DFT results

[PBE] lanthanum scandate in No. 156: calculated smallest valence-to-conduction band gap at the same k-point = 3.813 eV; vs measured: LaScO3 (Pnma): band gap 6.0 eV (onset of optical conductivity)
[LDA] TaMoS4 in P-6m2: density of states within about 0.2 eV of the Fermi energy = 0.394 states/eV per atom
[PBEsol] Ga2InSbAs2 in P3m1: lowest ω_opt(Γ) (< 0 if imaginary) = 31.99 cm⁻¹
[PBEsol] RuNiCu4Al6 in No. 10: ρ_calc = 5.893 g/cc, ⟨d_NN⟩ = 2.481 Å, lattice parameter along the a axis = 4.894 Å, b = 4.722 Å, unit-cell parameter c = 7.025 Å, ∠(a, c) of the conventional cell = 91.90 °
[SevenNet-l3i5 (machine-learned potential)] CdAl2GeO6 in No. 146 (remark: without LO-TO splitting): highest-frequency Γ mode without LO–TO splitting = 704 cm⁻¹
[LDA] Ga2TeSe in P-3m1, -1% biaxial strain in the (0001) plane: calculated smallest valence-to-conduction band gap at the same k-point = 0.447 eV; vs measured: GaTe0.5Se0.5 (alloy, monoclinic, C2/m): band gap 1.8 eV (nanostructure, photoluminescence)
[HSE06@PBE] tin disulfide in No. 122, +2.4% biaxial strain in the (001) plane: calculated band gap = 2.88 eV; vs measured: unstrained SnS2 (P-3m1): band gap 2.28 eV (single crystal, XPS and inverse photoemission)
[HSE06@PBE] AlGa3O6 in R3, +1% biaxial strain in the (0001) plane: calculated smallest valence-to-conduction band gap at the same k-point = 4.605 eV; vs measured: Al0.5Ga1.5O3 (alloy, monoclinic beta, C2/m): band gap 5.15 eV (film, XPS energy loss onset)
[PBE] ZrVS4 in P-6m2, +0.5% biaxial strain in the (0001) plane: calculated band gap = 0.00 eV
[PBEsol] CoPdMn in No. 164 (remark: not the ground state): average volume per atom = 12.5 Å3/atom
[HSE06@PBE] NaCO2 in No. 14, +0.5% uniaxial strain along [010]: calculated smallest valence-to-conduction band gap at the same k-point = 5.227 eV
[r2SCAN] In2AlP2As in No. 156: effective mass of electrons = 0.10 m₀
[rVV10] In4P3N in P-43m: ΔE_f = -0.06 eV/atom
[GLLB-SC] MgGeSe2 in No. 156: effective mass of electrons = 0.14 m₀
[PBE] IrMn in P4/mmm (remark: doubtful: the run may have ended in a false, metastable or unconverged electronic or spin state): average volume per atom = 13.4 Å3/atom; vs measured: volume 13.53 Å³/atom (diffraction)
[PBE+U] Li3BiCo2O6 in No. 12: ΔE_f = -1.71 eV/atom